Crystal; Symmetry; System; Method; Remark; Highest phonon wavenumber at q = 0 (without LO–TO splitting) [cm⁻¹]; observed
CoNb₁₀Rh; C2/m, no. 12; (100) biaxial strain, ε = +3%; PBEsol; without LO-TO splitting; 248; -
AgAlZr₂; P4/mmm, no. 123; uniaxially strained by +1% along [110]; PBEsol; without LO-TO splitting; 300; -
gallium orthoniobate; F4̄3m, no. 216; -; PBEsol; without LO-TO splitting; 1013; -
Ba₂CrO₆Sb; Fm3̄m, no. 225; (111) biaxial strain, ε = +1.5%; r²SCAN; without LO-TO splitting; 717; -
AuBr₄Tl; C2/m, no. 12; -2.25% biaxial strain in (010), no Poisson relaxation; rVV10; without LO-TO splitting; 225; -
B₂NP; Pmn2₁, no. 31; at p = 6 GPa; r²SCAN; without LO-TO splitting; 1017; -
MgPb₅SSe₅; P2/m, no. 10; -; PBEsol; without LO-TO splitting; 206; -
high-temperature hexagonal barium monoaluminate; -; -; B3LYP+SOC; "doubtful: the result may have an error that comes from the set-up or the analysis; without LO-TO splitting"; 956; -
Ba₂Cl₂MnO₂; I4/mmm, no. 139; cell parameters taken from Sr₂MnO₂Cl₂; rVV10; without LO-TO splitting; 469; -
Ag3TiF7; Cm; -; r²SCAN; without LO-TO splitting; 554; -
chalcopyrite copper indium selenide; -; -; r²SCAN; without LO-TO splitting; 211; highest zone-centre phonon = 212 cm⁻¹ (unpolarised far-infrared reflectivity)
ZnBe4S2Se3; Imm2; -; r²SCAN; without LO-TO splitting; 609; -
Ta2O5; Cmmm; +1.2% biaxial strain in the (100) plane; PBEsol; without LO-TO splitting; 829; -
GaLaSiY; Amm2, no. 38; -; HSE06; without LO-TO splitting; 277; -
Ag₂Ga₂S₃Te; C2, no. 5; (010) biaxial strain, ε = -1.5%; PET-OMat-S (machine-learned potential); without LO-TO splitting; 324; -
elemental nitrogen; P6₃/mmc, no. 194; -; rVV10; without LO-TO splitting; 2414; N2 (Pa-3): highest zone-centre phonon = 2328 cm⁻¹ (Raman)
AsCd₂I; I4̄2d, no. 122; at p = 1 GPa; HSE06; without LO-TO splitting; 252; -
IrTa₂Ti; Fm3̄m, no. 225; -; PET-MAD-S 1.6 (machine-learned potential); without LO-TO splitting; 259; -
Cd2Zn3O5; Cm; -; HSE06; without LO-TO splitting; 551; -
GeHg₃O₄; P1, no. 1; -; LDA; without LO-TO splitting; 774; -
α-zinc pyrovanadate; C2/c, no. 15; -; r²SCAN; without LO-TO splitting; 980; -
Br₂Cs; C2/m, no. 12; cell parameters taken from FrBr₂; PBEsol; without LO-TO splitting; 224; -
Ni₅Ta; C2/m, no. 12; -; r²SCAN; without LO-TO splitting; 267; -
Cd₃Pd₂; P3̄m1, no. 164; -; PBEsol; without LO-TO splitting; 185; -
HgMg₃S₈Zn₄; P3m1, no. 156; -; r²SCAN; without LO-TO splitting; 409; -
TaNbRu2; P4/mmm; -; PBEsol; without LO-TO splitting; 206; -
Mn₂S₄Sn; Cmmm, no. 65; sheared by +2.25% between the [010] and [100] axes; HSE06; without LO-TO splitting; 312; -
Cd₂O₄Ti; C2/m, no. 12; -; PBEsol; without LO-TO splitting; 676; -
C15b Laves phase CaMgNi₄; -; -; HSEsol; without LO-TO splitting; 298; -
elemental fluorine; P6₃/m, no. 176; at p = 4 GPa; HSE06+D3; without LO-TO splitting; 1110; -
BaBrO; C2/m, no. 12; -; rVV10; without LO-TO splitting; 726; -
AsCd₂ClI₂Mg; Pm, no. 6; -; r²SCAN; without LO-TO splitting; 302; -